{"formula": "RaThO3", "sg": "Pnma, orthorhombic", "xc": "r2SCAN", "theoretical energy gap [eV]": 4.15}
{"formula": "Ce3MnBi5", "sg": "P63/mcm", "xc": "r2SCAN", "maximum on-site magnetic moment [Bohr magnetons]": 4.17, "μ_0M_s [T]": 0.30, "unsigned degree of spin polarisation at EF [%]": 52, "energy of the lowest non-ferromagnetic order relative to the ferromagnetic state [meV per magnetic atom]": 10}
{"formula": "TlHgSbTe3", "sg": "Cmc21, orthorhombic", "xc": "r2SCAN+rVV10", "crystal density [g/cm3]": 7.85, "formation energy with respect to competing phases [meV atom⁻¹]": 19, "cohesive energy Ec [eV per atom]": 2.43}
{"formula": "LaZrGe", "sg": "I4/mmm", "xc": "r2SCAN", "V/N [Å³ per atom]": 26.0}
{"formula": "ScCoSb", "sg": "Pnma, orthorhombic", "xc": "r2SCAN", "shear modulus of elasticity [GPa]": 54, "modulus of elasticity [GPa]": 139}
{"formula": "KYTe2", "sg": "P63/mmc", "xc": "HSE06", "theoretical energy gap [eV]": 1.99}
{"formula": "Pb3Ta2Se3", "sg": "P-6m2, hexagonal", "case": "without spin polarization", "xc": "r2SCAN", "V/N [Å³ per atom]": 24.6}
{"formula": "Ta2WSe", "sg": "P4/nmm, tetragonal", "xc": "r2SCAN+rVV10", "V/N [Å³ per atom]": 18.0}
{"formula": "mitrofanovite Pt3Te4", "sg": "R-3m", "xc": "PBE", "enthalpy of formation [eV per atom]": -0.37}
{"formula": "SrAl2C2", "sg": "Pnma", "xc": "r2SCAN", "net magnetic moment μ [μB/atom]": 0.00}
{"formula": "mercuric molybdate", "sg": "C2/c, monoclinic", "xc": "r2SCAN+rVV10", "crystal density [g/cm3]": 7.44, "formation energy with respect to competing phases [meV atom⁻¹]": -68, "cohesive energy Ec [eV per atom]": 4.64}
{"formula": "Mo3Se2I2", "sg": "P1, triclinic", "xc": "r2SCAN", "V/N [Å³ per atom]": 25.1}
{"formula": "InSiS3", "sg": "Fdd2, orthorhombic", "case": "without spin polarization", "xc": "r2SCAN", "V/N [Å³ per atom]": 21.5}
{"formula": "KRhSnBr6", "sg": "P1, triclinic", "xc": "vdW-DF-cx", "net magnetic moment μ [μB/atom]": 0.00}
{"formula": "HgCdAsI", "sg": "P2/m, monoclinic", "xc": "r2SCAN+rVV10", "crystal density [g/cm3]": 6.48, "formation energy with respect to competing phases [meV atom⁻¹]": 20, "cohesive energy Ec [eV per atom]": 1.95}
{"formula": "Tl3NbSe4", "sg": "I-43m, cubic", "xc": "HSEsol", "enthalpy of formation [eV per atom]": -0.62}
{"formula": "beta-BiFeO3", "sg": "Pnma", "xc": "HSE06", "net magnetic moment μ [μB/atom]": 0.00, "experiment": "BiFeO3 (perovskite): saturation moment per atom = 0.01 μB (in a saturating field, 5 K, weak ferromagnetism of canted antiferromagnet, epitaxial film, SQUID magnetometry)"}
{"formula": "PbPtTe", "sg": "P213, cubic", "xc": "r2SCAN", "enthalpy of formation [eV per atom]": -0.42}
{"formula": "CaZrO3", "sg": "R-3", "xc": "HSE06", "theoretical energy gap [eV]": 6.56}
{"formula": "Cs5Al2F11", "sg": "P4/mmm, tetragonal", "xc": "HSE06", "theoretical min. direct gap [eV]": 8.04}
{"formula": "beta-rhenium(IV) chloride", "xc": "r2SCAN+rVV10", "crystal density [g/cm3]": 4.59, "formation energy with respect to competing phases [meV atom⁻¹]": -16, "cohesive energy Ec [eV per atom]": 3.55}
{"formula": "K4BeP2", "sg": "R-3m, rhombohedral", "xc": "HSE06", "net magnetic moment μ [μB/atom]": 0.00}
{"formula": "Cr3F8", "sg": "Pm, monoclinic", "xc": "r2SCAN+U", "crystal density [g/cm3]": 3.37, "formation energy with respect to competing phases [meV atom⁻¹]": 49}
{"formula": "LBO", "sg": "Amm2, orthorhombic", "xc": "HSE06", "V/N [Å³ per atom]": 10.3, "experiment": "LiB3O5 (Pna21): volume = 8.97 Å³/atom (248 K, diffraction)"}